Simulation summary

* BaSr2Ti2VN6 (space group P21/m): DFT (PBEsol) bulk modulus 122 GPa
* kagome-staircase Mn3V2O8: r2SCAN+U bulk modulus 113 GPa [measured: bulk modulus 116 GPa (high-pressure XRD to 12 GPa)]
* Tl8PbSnTe6 (space group I4/m): r2SCAN+rVV10 bulk modulus 33 GPa
* Ni4SbAs3 (space group Cmcm): r2SCAN meta-GGA bulk modulus 141 GPa